Calculated properties

orthorhombic AgBa₂Cu in #26 | BEEF-vdW | density of states within about 0.4 eV of the Fermi level 0.712 states/eV per atom
monoclinic Cu₃Ge₂Sr (110) surface in #12, 11.6 Å film | DFT-PBEsol | surface energy 1.17 J/m2
triclinic AgAlSeSiTe₃ in #1 | hybrid DFT (HSE06) | volume 29.6 Å³/atom
Rb2NbBr2I4 in C2/m | hybrid DFT (HSE06) (remark: doubtful: it includes the strain energy of another functional's geometry) | formation energy -1.23 eV/atom
rhombohedral GST124 (GeSb₂Te₄) in #160, 2D sheet, 2 layers | r2SCAN+rVV10 (remark: doubtful: the gap is so narrow that the bands may be crossed or inverted) | calculated smallest direct gap 0.097 eV
monoclinic N₆ScY₅ in #12 | PET-MAD-S 1.6 (machine-learned potential) | shear modulus (Hill average) 122.4 GPa | Young's modulus (Hill average) 288.8 GPa | Poisson's ratio (Hill average) 0.180 | longitudinal speed of sound in a polycrystal 7.493 km/s | transverse speed of sound in a polycrystal 4.682 km/s | elastic Debye temperature 633.9 K
orthorhombic CoZr₄ in #72 | DFT-PBEsol | formation energy -0.12 eV/atom
monoclinic ordered Sc₂Te₁.₅Se₁.₅ in #5 | B1WC (remark: doubtful: it includes the strain energy of another functional's geometry) | energy of mixing from Sc2Te3 and Sc2Se3 in the R-3c structure 34.62 meV/atom
orthorhombic HgP₂ in #33, Cd at the Hg position, 6.25% Cd | DFT-PBEsol | calculated widest gap near the Fermi level 1.209 eV | calculated gap between filled and empty levels 1.209 eV
Mg8La in I4/mmm, (110) surface, 20.3 Å film | DFT (r2SCAN) | surface energy 0.81 J/m2
orthorhombic HfN₅NbZr₃ (010) surface in #44, 4.5 Å film | DFT (LDA) | density of states within about 0.2 eV of the Fermi level 0.503 states/eV per atom
CoAl in P213 | DFT-PBEsol | density of states within about 0.2 eV of the Fermi level 0.774 states/eV per atom
hexagonal Pt₂Sn₃ in #194, W at the Sn position (10-fold site), 16.7% W | DFT-PBEsol | density of states within about 0.4 eV of the Fermi level 0.502 states/eV per atom
cubic AsNi₂ in #225 | MACE-MPA-0 (machine-learned potential) (remark: without LO-TO splitting) | highest zone-center phonon frequency 241 cm-1
monoclinic AuBi₄Pd (010) surface in #14, 3.4 Å film | DFT-PBEsol | density of states within about 0.2 eV of the Fermi level 0.559 states/eV per atom
tetragonal NZr₂ (101) surface in #141, 8.1 Å film | r2SCAN+rVV10 | surface energy 2.50 J/m2
orthorhombic ordered Na₀.₈Li₀.₂I in #71 | BEEF-vdW | calculated smallest direct gap 3.789 eV
tetragonal Hf₂NiSi₂ in #127 | MACE-MPA-0 (machine-learned potential) | volume 15.6 Å³/atom
tetragonal Ga₂Ni₁₂TaW in #139 | SevenNet-0 (machine-learned potential) | bulk modulus 207 GPa
cubic Cu₇Ge in #225, neutral Cu-site vacancy (next to 12 Cu), 32-atom cell | hybrid DFT (HSE06) | density of states within about 0.4 eV of the Fermi level 0.209 states/eV per atom
GeScTe, thin film exposing the (100) face, about 10 Å thick (on the ordered crystal's own axes) | BLYP (remark: doubtful) | density of states within about 0.2 eV of the Fermi level 0.544 states/eV per atom
dittmarite-type H₂KNiO₅P (100) surface, 8.3 Å film | hybrid DFT (HSE06) | ionization energy 6.72 eV
monoclinic Co₆FeGa₃ (010) surface in #11, 4.0 Å film | DFT-PBEsol | net magnetic moment 1.04 μB/atom
tetragonal tin disulfide (SnS₂) in #122, (110) surface, 10.1 Å film | DFT (r2SCAN) | electron affinity 4.80 eV; vs experiment: SnS2 (P-3m1): electron affinity 4.24 eV
CdGeO3 perovskite in Pnma, (001) surface, 10.5 Å film | hybrid DFT (HSE06) | calculated smallest direct gap 2.760 eV
monoclinic Hf₃O₈Sn in #12, neutral Hf-site vacancy (site 1 of 2), 36-atom cell, from the pure elements | hybrid DFT (HSE06) | formation energy 18.72 eV
AgBr₂Cs, thin film exposing the (100) face, about 10 Å thick, with Au for the outermost Ag | DFT-PBEsol | electron affinity 3.33 eV
tetragonal InRu₂Ta (110) surface in #123, 4.5 Å film | PET-MAD-S 1.6 (machine-learned potential) | surface energy 2.19 J/m2
wolframite-type indium niobate | DFT (r2SCAN) | density 6.201 g/cm³ | mean distance to the nearest neighbour 1.955 Å | lattice constant a 4.863 Å | lattice constant b 5.803 Å | lattice constant c 5.158 Å | β of the conventional cell 91.02 °; vs experiment: a = 4.836, b = 5.771, c = 5.144 Å (powder X-ray diffraction, on the paper's own axes)
trigonal MoPtS₆Sn in #149 | rVV10 (remark: without LO-TO splitting) | highest zone-center phonon frequency 336 cm-1
hexagonal Ni₆SnZn in #187, neutral antisite Zn on the Ni sublattice (site 2 of 2), 24-atom cell, from the pure elements | PET-OMat-S (machine-learned potential) | formation energy -0.14 eV
AuPS2 in Pm, sheet, 2 layers | r2SCAN+D3(BJ) (remark: doubtful) | electron affinity 3.97 eV